crystal  symmetry  system  measured  functional  remark  result
Ti$_2$GeO$_6$  C2  -  -  MACE-MPA-0 (machine-learned potential)  without LO-TO splitting  highest phonon wavenumber at q = 0 (without LO–TO splitting) 882 cm⁻¹
Ta$_2$WGe$_3$  Cmcm  -  -  PBE  -  computed VBM–CBM gap 0.00 eV
WN  P6$_3$mc  +1.2% (10-10) biaxial strain  -  PET-OMat-S (machine-learned potential)  -  strain energy E$_s$ 5.749 meV per atom; mean biaxial stress (tension positive) 6.469 GPa
Ti4HfCN4  R3m  -2.25% biaxial strain in the (0001) plane  -  PBEsol  -  lattice strain Δd/d$_0$ of the (0001) planes 1.623 %
β-cristobalite SiO$_2$  Fd-3m  at 4.5 GPa  SiO2 (Fd-3m) at ambient pressure: volume 15.04 Å³/atom (diffraction)  PBEsol  -  mean atomic volume 16.6 Å³ per atom
HfSi$_4$Ge$_5$  Cm  -  -  PBEsol  -  average Hf-site bond length (4 nearest neighbors) 2.624 Å
ReVS2Se2  P3m1, No. 156  -  -  PET-OMat-S (machine-learned potential)  doubtful: it includes the strain energy of another functional's geometry  enthalpy of formation -0.48 eV atom⁻¹
Li$_2$W$_2$O$_7$  P-1  -1% (001) biaxial strain  -  PET-OMat-S (machine-learned potential)  -  strain energy E$_s$ 1.019 meV per atom; mean biaxial stress (tension positive) -1.261 GPa
Hg3Zn5S8  Pm  -  -  Stillinger-Weber (force field)  -  modulus of rigidity (Hill average) 28.48 GPa; polycrystalline Young's modulus (Hill) 77.04 GPa; ν$_{VRH}$ 0.352; longitudinal sound speed in the polycrystalline material 4.697 km/s; isotropic aggregate V$_S$ 2.243 km/s; Debye temperature from elastic wave velocities 269.1 K
Ta$_2$WN$_3$  P-62m  -  -  PET-OMAD-S (machine-learned potential)  -  frequency of the lowest Γ-point optical mode (negative values denote imaginary frequencies) 149.9 cm⁻¹
Fe2Co7Ni  P3m1  -  -  PW91  -  net spin moment 1.67 μ_B/atom
rocksalt BaSe  -  -  bulk modulus 41.5 GPa  PBE  -  bulk modulus B 36 GPa
HfSnO$_4$  Cmmm  +4.5% [010]/[001] shear strain  -  PET-OMat-S (machine-learned potential)  -  frequency of the lowest Γ-point optical mode (negative values denote imaginary frequencies) 69.06 cm⁻¹
Ta$_3$CN$_2$  Imm2  -  -  LDA  doubtful: it includes the strain energy of another functional's geometry  energy difference ΔE with respect to the Amm2 ordered configuration 4.056 meV per atom
C11b TaNi$_2$  -  +1.5% (100) biaxial strain  -  PBE  without LO-TO splitting  highest phonon wavenumber at q = 0 (without LO–TO splitting) 235 cm⁻¹
RuNiAl$_2$  P4/mmm  -  -  r²SCAN+rVV10  -  DOS near E$_F$ (about ±0.2 eV) 0.208 states/eV per atom; mean carrier speed at the Fermi energy 6.702 10⁵ m/s
In$_2$Al$_2$As$_3$P  P1  -  -  PBE  -  enthalpy of formation -0.36 eV atom⁻¹
SnGeRhVSe6  -  sheet  -  MACE-MPA-0 (machine-learned potential)  -  enthalpy of formation -0.39 eV atom⁻¹
NiAuSn$_2$  P-3m1  keeping the PtAuSn$_2$ lattice  -  PBE  -  mean nearest-neighbour (NN) spacing 2.750 Å; average Ni-site bond length (8 nearest neighbors) 2.750 Å
WMoS2Se2  Cm  +1.6% uniaxial strain along [010]  -  PBE+D3(BJ)  -  maximum first-shell bond length around sulfur 2.420 Å; average strain perpendicular to the loading direction -0.346 %
TaSbS$_5$  I4mm  -  -  PBEsol  -  DOS near E$_F$ (about ±0.2 eV) 0.428 states/eV per atom
Sn$_2$PbSi  R3m  -  -  PBE  -  DOS near E$_F$ (about ±0.2 eV) 0.145 states/eV per atom
KBC7  Amm2  -  -  HSE06@PBE  -  computed VBM–CBM gap 0.67 eV
InGaSSe  P3m1  +1.2% (0001) biaxial strain  -  PBE+D3(BJ)  -  lattice strain Δd/d$_0$ of the (0001) planes -0.816 %